| crystal | space group | case | theory | remark | result | lab value |
|---|---|---|---|---|---|---|
| 1T-platinum diselenide | P-3m1 | indium-for-platinum substitution (InPt), (0001)-oriented, in-plane biaxial strain of +2.4%, 1 of 9 sites doped | PBE+D3(BJ) | - | density of states within about 0.4 eV of the Fermi energy 0.322 states/eV per atom | - |
| Ba3Al2Si2 | Immm | - | PBE | - | density of states within about 0.4 eV of the Fermi energy 0.466 states/eV per atom | - |
| IrAl | P3m1 | neutral missing aluminum atom (VAl) (site 3 of 4), 32-atom simulation cell, -3% equibiaxial strain parallel to (0001) | r2SCAN | - | density of states within about 0.4 eV of the Fermi energy 0.499 states/eV per atom | - |
| C15 ZrZn2 | Fd-3m | - | PBE | doubtful | density of states within about 0.4 eV of the Fermi energy 0.967 states/eV per atom | - |
| NbW2MoSe8 | Pmm2 | S substituting for Se (site 1 of 4), 1 in 16 | GFN1-xTB (tight binding) | - | density of states within about 0.4 eV of the Fermi energy 0.375 states/eV per atom | - |
| L12 FeNi3 | Pm-3m | - | TPSS | - | density of states within about 0.4 eV of the Fermi energy 0.782 states/eV per atom; spin polarization ratio near the Fermi energy -60.72 %; maximum local spin moment 2.882 μ_B | ordered moment = 2.97 μB (Cu3Au type (L1_2), for Fe, 298 K, neutron diffraction and magnetization) |
| InLiO | P4/mmm | Cd substituting for In, under -1.5% of biaxial strain in the (001) plane (on the ordered crystal's own axes), 1 in 8 | PBEsol | - | density of states within about 0.4 eV of the Fermi energy 0.200 states/eV per atom | - |
| L12 AlFe3 | Pm-3m | neutral Fe vacancy, 32-atom cell | PBEsol | - | density of states within about 0.4 eV of the Fermi energy 0.761 states/eV per atom; spin polarization ratio near the Fermi energy -29.90 %; maximum local spin moment 2.352 μ_B | - |
| ordered Si0.5Ge0.2Sn0.3 | Cm | - | RPBE | - | density of states within about 0.4 eV of the Fermi energy 0.089 states/eV per atom | - |
| ordered Sn0.5Ge0.5 | F-43m | indium-for-tin substitution (InSn), with 6.25% indium | PBE | - | density of states within about 0.4 eV of the Fermi energy 0.115 states/eV per atom | - |
| fcc lithium metal | - | - | LDA | - | density of states within about 0.4 eV of the Fermi energy 0.499 states/eV per atom; unscreened plasma energy averaged over polarisation directions 6.773 eV; directionally averaged resistivity–mean free path product 8.972 10⁻¹⁶ Ω m² | Li (Im-3m): plasma energy = 6.4 eV (Drude fit to optical data) |
| ordered Zr0.25Ti0.75Si | Cmc2_1 | arsenic-for-silicon substitution (AsSi) (site 3 of 3), sublattice concentration 1/16 | r2SCAN | - | density of states within about 0.4 eV of the Fermi energy 0.371 states/eV per atom | - |
| TiNbCN | P3m1 | W substituting for Ti, 1 in 9 | SCAN | - | density of states within about 0.4 eV of the Fermi energy 0.328 states/eV per atom | - |
| NbMoS2Se2 | P-6m2 | neutral molybdenum antisite on the selenium site (MoSe), periodic cell with 24 atoms | optB88-vdW | - | density of states within about 0.4 eV of the Fermi energy 0.457 states/eV per atom | - |
| corundum-type titanium(III) oxide | R-3c | neutral titanium interstitial (Ti_i), periodic cell with 40 atoms | PBE | doubtful | density of states within about 0.4 eV of the Fermi energy 0.579 states/eV per atom | - |
| AuCuSn2 | P3m1 | neutral Cu-on-Sn antisite (site 4 of 6), 36-atom cell | PBEsol | - | density of states within about 0.4 eV of the Fermi energy 0.351 states/eV per atom | - |
| ordered Sn0.5Ge0.125Si0.375 | R3m | indium-for-tin substitution (InSn) (site 1 of 4), biaxial ε_∥ = +1% on (0001), 6.25% In | PBEsol | - | density of states within about 0.4 eV of the Fermi energy 0.208 states/eV per atom | - |
| InGa2AsSb2 | P3m1 | neutral antimony antisite on the arsenic site (SbAs), periodic cell with 24 atoms | LDA | - | density of states within about 0.4 eV of the Fermi energy 0.085 states/eV per atom | - |
| TiNbC2 | R-3m | neutral missing carbon atom (VC), periodic cell with 28 atoms | PBEsol | - | density of states within about 0.4 eV of the Fermi energy 0.285 states/eV per atom | - |
| W2TiMoO8 | Cm | N substituting for O (site 6 of 8), 12.5% N | rev-vdW-DF2 | - | density of states within about 0.4 eV of the Fermi energy 0.198 states/eV per atom | - |
| ordered Sn0.25Ge0.625Si0.125 | P3m1 | - | AM05 | - | density of states within about 0.4 eV of the Fermi energy 0.101 states/eV per atom | - |
| Ca2NiH4 | Cmmm | - | PBE | - | density of states within about 0.4 eV of the Fermi energy 0.298 states/eV per atom | - |
| W3Al5 | Pmmm | - | PBEsol | - | density of states within about 0.4 eV of the Fermi energy 0.528 states/eV per atom | - |
| ZrMoS4 | P-6m2 | - | optB86b-vdW | - | density of states within about 0.4 eV of the Fermi energy 0.198 states/eV per atom | - |